First-principles data

InNi4Zr (space group F-43m) | SevenNet-l3i5 (machine-learned potential) | energy of formation: -0.41 eV per atom
MoWO5 (space group Amm2) | DFT-PBEsol | energy of formation: -2.06 eV per atom
Cu2ClBr (space group P3m1) | PET-OMat-S (machine-learned potential) | energy of formation: -0.43 eV per atom
cubic perovskite MoBaO3 | DFT-PBE | energy of formation: -2.39 eV per atom [lab value: formation enthalpy = -1227 kJ/mol (give or take 0.031, at 298 K, by bomb calorimetry and emf)]
TaVSe5 (space group I4mm) | AM05 (remark: doubtful: it includes the strain energy of another functional's geometry) | energy of formation: -0.18 eV per atom
Ga4Cu4V5 (space group I4/m) | DFT-PBE | energy of formation: -0.04 eV per atom
TaMoN2 (space group P-6m2) | MACE-MPA-0 (machine-learned potential) | energy of formation: -0.60 eV per atom
MnAuSb (space group I-4m2) | SCAN (remark: doubtful: it includes the strain energy of another functional's geometry) | energy of formation: -0.31 eV per atom